First-principles data

Ru2N (R-3m, No. 166), at 8 GPa / DFT (r2SCAN) / a-axis lattice constant: 2.727 Å / cell length c: 15.01 Å / density ρ: 11.14 g/cc / average nearest-neighbor distance: 2.107 Å / ⟨d_NN⟩ (Ru site, 3-fold coordination): 2.107 Å
CuGa3P2Se2 (P-4m2, No. 115) / DFT (r2SCAN) / a-axis lattice constant: 3.885 Å / cell length c: 11.14 Å / density ρ: 4.867 g/cc / average nearest-neighbor distance: 2.374 Å
Fr2WOCl5 (I4mm, No. 107) / DFT (r2SCAN) / a-axis lattice constant: 7.248 Å / cell length c: 10.77 Å / density ρ: 4.831 g/cc / average nearest-neighbor distance: 2.537 Å / smallest first-neighbour distance of francium: 3.639 Å / maximum first-shell bond length around francium: 3.723 Å
ordered GaP0.2As0.8 (I-4m2, No. 119) / DFT (r2SCAN) / a-axis lattice constant: 3.979 Å / cell length c: 28.07 Å / density ρ: 5.075 g/cc / average nearest-neighbor distance: 2.429 Å
orthorhombic SiS2 (Ibam) / HSE06+D3 / a-axis lattice constant: 5.566 Å / length of lattice vector b: 10.17 Å / cell length c: 5.535 Å / density ρ: 1.954 g/cc / average nearest-neighbor distance: 2.126 Å [observed: a = 5.564 Å (structure determination, on the paper's own axes), density 2020 kg/m³ (298 K)]
AuAsTe4 (C2/m, No. 12) / DFT (r2SCAN) / a-axis lattice constant: 12.80 Å / length of lattice vector b: 4.237 Å / cell length c: 7.190 Å / density ρ: 8.022 g/cc / average nearest-neighbor distance: 2.857 Å / conventional unit-cell parameter β: 123.8 °
Mn2CoNi (I-4m2, No. 119) / DFT (PBEsol) (remark: doubtful) / a-axis lattice constant: 3.482 Å / cell length c: 7.070 Å / density ρ: 8.814 g/cc / average nearest-neighbor distance: 2.462 Å / mean separation ⟨d⟩ between manganese and its 12 closest neighbors: 2.475 Å
Ru3AlNi2 (P3m1) / DFT (r2SCAN) / a-axis lattice constant: 2.695 Å / cell length c: 12.09 Å / density ρ: 9.780 g/cc / average nearest-neighbor distance: 2.511 Å
Nb3MoS8 (R3m) / rVV10 / a-axis lattice constant: 6.681 Å / cell length c: 18.21 Å / density ρ: 4.467 g/cc / average nearest-neighbor distance: 2.470 Å / smallest first-neighbour distance of niobium: 2.481 Å / maximum first-shell bond length around niobium: 2.503 Å
ordered Ba0.8Sr0.2O (I4/m, No. 87) / DFT (r2SCAN) / a-axis lattice constant: 8.649 Å / cell length c: 5.472 Å / density ρ: 5.817 g/cc / average nearest-neighbor distance: 2.664 Å
SO2 (P212121) / HSE06+D3 (remark: doubtful: two programs disagree under rVV10) / a-axis lattice constant: 4.309 Å / cell length c: 8.829 Å
V3Cr5 (P4/mmm) / DFT (r2SCAN) / a-axis lattice constant: 2.872 Å / cell length c: 11.58 Å / density ρ: 7.177 g/cc / average nearest-neighbor distance: 2.470 Å
ZnSiPSb (Cc), -0.75% biaxial strain in the (001) plane / DFT (r2SCAN) / a-axis lattice constant: 8.035 Å / length of lattice vector b: 8.040 Å / cell length c: 6.814 Å / density ρ: 4.524 g/cc / average nearest-neighbor distance: 2.367 Å / smallest first-neighbour distance of silicon: 2.276 Å
Ca3Al2As4 (C2/c, No. 15), +1.2% biaxial strain in the (010) plane / hybrid DFT (HSE06) / a-axis lattice constant: 13.16 Å / length of lattice vector b: 10.07 Å / cell length c: 6.716 Å / density ρ: 3.537 g/cc / average nearest-neighbor distance: 2.622 Å / smallest first-neighbour distance of calcium: 2.914 Å [observed: unstrained Ca3Al2As4 (C2/c): density 3.71 g/cm³ (X-ray density, X-ray diffraction)]
MgYZn2Pb (I-4m2) / DFT (r2SCAN) / a-axis lattice constant: 4.293 Å / cell length c: 11.69 Å / density ρ: 6.951 g/cc / average nearest-neighbor distance: 2.691 Å
CdO (Fm-3m, No. 225) / DFT (r2SCAN) / a-axis lattice constant: 4.724 Å / density ρ: 8.088 g/cc / average nearest-neighbor distance: 2.362 Å / closest interatomic contact involving cadmium: 2.362 Å [observed: a = 4.7 Å, density 8.15 g/cm³ (rock-salt)]
SrBi2HfO6 (R3) / hybrid DFT (HSE06) / a-axis lattice constant: 6.034 Å / cell length c: 15.36 Å / density ρ: 8.025 g/cc / average nearest-neighbor distance: 2.148 Å / smallest first-neighbour distance of oxygen: 2.044 Å / maximum first-shell bond length around oxygen: 2.523 Å
NiCuTe (P4/nmm) / DFT (r2SCAN) / a-axis lattice constant: 4.068 Å / cell length c: 5.783 Å / density ρ: 8.671 g/cc / average nearest-neighbor distance: 2.558 Å
SrAl2C2 (P-3m1, No. 164) / DFT (r2SCAN) / a-axis lattice constant: 3.519 Å / cell length c: 6.587 Å / density ρ: 3.894 g/cc / average nearest-neighbor distance: 2.237 Å / smallest first-neighbour distance of carbon: 2.086 Å / maximum first-shell bond length around carbon: 2.139 Å
CdHg3ZnTe5 (Imm2, No. 44), at 2 GPa / DFT (r2SCAN) / a-axis lattice constant: 4.514 Å / length of lattice vector b: 4.515 Å / cell length c: 31.94 Å / density ρ: 7.232 g/cc / average nearest-neighbor distance: 2.749 Å / ⟨d_NN⟩ (Te site, 4-fold coordination): 2.766 Å
Mg2Pd3Sn (C2/m, No. 12) / DFT (PBEsol) / a-axis lattice constant: 7.816 Å / length of lattice vector b: 4.509 Å / cell length c: 5.501 Å / density ρ: 8.335 g/cc / average nearest-neighbor distance: 2.730 Å / mean separation ⟨d⟩ between palladium and its 8 closest neighbors: 2.758 Å
AgAlO2 (P63/mmc), +0.75% biaxial strain in the (11-20) plane / DFT (r2SCAN) / a-axis lattice constant: 2.894 Å / cell length c: 12.35 Å / density ρ: 6.221 g/cc / average nearest-neighbor distance: 1.971 Å / smallest first-neighbour distance of aluminum: 1.919 Å / maximum first-shell bond length around aluminum: 1.932 Å [observed: unstrained AgAlO2 (2H, P63/mmc): a = 2.896, c = 12.219 Å (single crystal, X-ray diffraction)]
CsLiS (P-6m2, No. 187) / DFT (r2SCAN) / a-axis lattice constant: 4.254 Å / cell length c: 5.291 Å / density ρ: 3.442 g/cc / average nearest-neighbor distance: 2.841 Å
SnGeSeTe (R3m, No. 160) / DFT (r2SCAN) / a-axis lattice constant: 4.205 Å / cell length c: 22.14 Å / density ρ: 5.849 g/cc / average nearest-neighbor distance: 2.826 Å / smallest first-neighbour distance of germanium: 2.831 Å / maximum first-shell bond length around germanium: 3.181 Å
wurtzite-derived Zn2PN3, -2% biaxial strain in the (010) plane / DFT (r2SCAN) / a-axis lattice constant: 9.143 Å / length of lattice vector b: 5.533 Å / cell length c: 4.833 Å / density ρ: 5.537 g/cc / average nearest-neighbor distance: 1.744 Å / smallest first-neighbour distance of nitrogen: 1.606 Å [observed: Zn2PN3 (Cmc21): a = 9.378, b = 5.477, c = 4.924 Å (powder X-ray diffraction, on the paper's own axes)]
B5P2AsSb2 (C2, No. 5) / DFT (r2SCAN) / a-axis lattice constant: 10.86 Å / length of lattice vector b: 4.866 Å / cell length c: 7.677 Å / density ρ: 5.022 g/cc / average nearest-neighbor distance: 2.036 Å / conventional unit-cell parameter β: 134.9 °
HgBe4S5 (I-4m2, No. 119), -2% uniaxial strain along [110] / DFT (r2SCAN) / a-axis lattice constant: 3.509 Å / cell length c: 26.35 Å / density ρ: 4.065 g/cc / average nearest-neighbor distance: 2.156 Å / smallest first-neighbour distance of beryllium: 2.102 Å / maximum first-shell bond length around beryllium: 2.130 Å
NaCl-type BaTe / DFT (PBEsol) / a-axis lattice constant: 6.951 Å / density ρ: 5.239 g/cc / average nearest-neighbor distance: 3.476 Å / mean separation ⟨d⟩ between barium and its 6 closest neighbors: 3.476 Å [observed: a = 7 Å (cF8), density 5.13 g/cm³ (298 K)]
Ti4Bi2Sb5As (Amm2), -1.2% biaxial strain in the (010) plane / DFT (r2SCAN) / a-axis lattice constant: 5.771 Å / length of lattice vector b: 9.553 Å / cell length c: 9.313 Å / density ρ: 8.365 g/cc / average nearest-neighbor distance: 2.866 Å / smallest first-neighbour distance of bismuth: 2.809 Å
VP2 (C2/m, No. 12), -1.6% uniaxial strain along [001] / DFT (r2SCAN) / a-axis lattice constant: 8.402 Å / length of lattice vector b: 3.122 Å / cell length c: 7.043 Å / density ρ: 4.633 g/cc / average nearest-neighbor distance: 2.362 Å / smallest first-neighbour distance of vanadium: 2.407 Å [observed: VP2 (C2/m): a = 8.463, b = 3.105, c = 7.169 Å (Rietveld refinement of powder XRD, on the paper's own axes); unstrained VP2 (C2/m): density 4.557 g/cm³ (X-ray)]
B2PAs (I-42d, No. 122) / DFT (PBEsol) / a-axis lattice constant: 4.650 Å / cell length c: 9.285 Å / density ρ: 4.219 g/cc / average nearest-neighbor distance: 1.987 Å / smallest first-neighbour distance of arsenic: 2.067 Å / maximum first-shell bond length around arsenic: 2.067 Å
VPb2I6 (C2/m) / r²SCAN+rVV10 / a-axis lattice constant: 16.27 Å / length of lattice vector b: 4.335 Å / cell length c: 10.40 Å / density ρ: 5.716 g/cc / average nearest-neighbor distance: 3.030 Å / conventional unit-cell parameter β: 103.6 °